Simulation summary

Calculations on CdZnSe2 (P3m1) with PBE yield an energy relative to the R3m structure of 3.26 meV/atom.
With PBEsol, we obtain for the hafnium tungsten titanium oxide HfW2TiO8 (Pm) a shortest distance from W to its first shell of neighbours of 1.944 Å and a longest distance from W to its first shell of neighbours of 2.076 Å.
Calculations on NbSiO4 (Cmmm) (6 GPa) with PBE yield a lattice constant a of 6.532 Å, a lattice constant b of 6.417 Å, a lattice constant c of 2.766 Å, a density of 5.300 g/cm³, a mean distance to the nearest neighbour of 1.824 Å and a mean distance from the Nb site to its 6 nearest neighbours of 2.039 Å.
Calculations on MnB2 (P6/mmm) (+3% biaxial strain in the (0001) plane, other dimensions held) with PBEsol yield a density of states within about 0.4 eV of the Fermi level of 0.244 states/eV per atom, a largest spin moment on one atom of 2.271 μB, an energy relative to the unstrained cell of 29.06 meV/atom and a mean in-plane stress, positive in tension of 19.68 GPa. Experiment gives unstrained MnB2 (P6/mmm) an ordered moment of 2.6 μB (powder, for Mn, neutron diffraction).
Calculations on the manganese iron telluride Mn2FeTe3 (R32) ((0001) plane strained biaxially by -0.75%) with PBEsol yield a magnetic moment of 1.62 μB per atom.
With PBEsol, we obtain for the gallium germanide GaGe (P6_3mc) a density of states within about 0.2 eV of the Fermi level of 0.382 states/eV per atom.
With LDA, we obtain for Ti3Mo3Ge5 (Cm) a density of states within about 0.4 eV of the Fermi level of 0.781 states/eV per atom.
With r2SCAN, we obtain for ZnS (P3m1) a volume of 19.6 Å³ per atom. Measurements on ZnS (16-layer polytype, P63mc) find a volume of 19.78 Å³/atom (diffraction).
Calculations on the Li-Mg compound LiMg2 (P6_3/mmc) (+1% [0001] uniaxial strain) with PBE yield a mean transverse strain of -0.078 %.
Calculations on Se (P3_121) with PBE (remark: doubtful: it relaxed to a cell whose proportions differ from the given one's by over 8%) yield a shear modulus (Hill average) of 7.86 GPa, a Young's modulus (Hill average) of 18.82 GPa, an elastic constant C11 of 9.46 GPa, an elastic constant C12 of 2.40 GPa and an elastic constant C13 of 9.71 GPa. As measured, Se (P3121) has a shear modulus of 9 GPa, a Young's modulus of 24 GPa, a C11 of 18.7 GPa (hexagonal, single crystal, 300 K), a C12 of 7.1 GPa (hexagonal, single crystal, 300 K) and a C13 of 20.2 GPa (at room temperature, on a single crystal).
With HSE06, we obtain for the cadmium manganese telluride Cd3MnTe4 (Pmm2) a largest spin moment on one atom of 4.495 μB.
Calculations on simple cubic Bi (Pm-3m) with PET-MAD-S 1.6 (machine-learned potential) yield a shear modulus (Hill average) of 23.43 GPa, a Young's modulus (Hill average) of 60.19 GPa, an elastic constant C11 of 118.5 GPa, an elastic constant C12 of 10.44 GPa, an elastic constant C44 of 12.34 GPa and a Poisson's ratio (Hill average) of 0.284. Experimentally, Bi (R-3m) has a shear modulus of 12 GPa (cast), a Young's modulus of 32 GPa (in tension) and a Poisson's ratio of 0.333 (polycrystal).
With LDA, we obtain for monoclinic ZrO2 (P2_1/c) a calculated smallest direct gap of 3.504 eV. In experiments on ZrO2 (P21/c), the smallest direct gap is 5.3 eV (monoclinic, electron energy loss spectroscopy).
Calculations on the tin lead silicide Sn2PbSi5 (Cmm2) with r2SCAN yield a density of 4.750 g/cm³, a mean distance to the nearest neighbour of 2.489 Å, a lattice constant a of 8.245 Å, a lattice constant b of 8.363 Å, a lattice constant c of 5.932 Å and a mean distance from the Pb site to its 4 nearest neighbours of 2.695 Å.
Calculations on the tungsten titanium oxide WTiO4 (Cmmm) with PBE yield a lattice constant a of 6.682 Å, a lattice constant b of 6.920 Å, a lattice constant c of 2.872 Å, a density of 7.395 g/cm³, a mean distance to the nearest neighbour of 1.991 Å and a shortest distance from O to its first shell of neighbours of 1.969 Å.
Calculations on the lutetium vanadium oxide LuVO3 (Pm-3m) with PET-OMat-S (machine-learned potential) yield a volume of 11.5 Å³ per atom.
Calculations on the magnesium oxide MgO (P4/mmm) with vdW-DF2 yield a volume of 15.9 Å³ per atom. As measured, MgO (Fm-3m) has a volume of 9.34 Å³/atom (296 K, diffraction).
With MACE-MPA-0 (machine-learned potential), we obtain for the yttrium aluminum indium nitride YAl2InN4 (I-4m2) a formation energy of -0.80 eV per atom.
With PBEsol, we obtain for the copper gallium oxide CuGaO2 (Cmmm) (relaxed from Cmmm structure 1) a volume of 12.3 Å³ per atom. Experimentally, CuGaO2 (R-3m) has a volume of 11.32 Å³/atom (diffraction).
Calculations on the cesium indium chloride CsInCl4 (P4_2/nmc) ((001) plane strained biaxially by -1.5%) with PET-OMat-S (machine-learned potential) yield a volume of 40.5 Å³ per atom.
Calculations on the scandium indium nitride ScInN2 (P3m1) with LAK (remark: doubtful) yield a hole mass (harmonic mean over directions) of 1.250 m_e.
Calculations on O3-NiO2 ((0001) plane strained biaxially by -1.2%) with LDA yield a volume of 9.9 Å³ per atom.
With PBE, we obtain for Fe2CoNi (P4/mmm) (+1% biaxial strain in the (001) plane) (remark: doubtful) a lattice constant c of 5.429 Å.
With revPBE, we obtain for the Ag-Ga-Al compound Ag2GaAl3 (Pmmm) (3 GPa) a density of states within about 0.2 eV of the Fermi level of 0.377 states/eV per atom.